Calculated properties

| compound | symmetry | theory | average volume per atom [Å³/atom] | experimental value |
|---|---|---|---|---|
| chalcopyrite AgGaSe2 | I-42d | r²SCAN | 25 | volume 24.42 Å³/atom (diffraction) |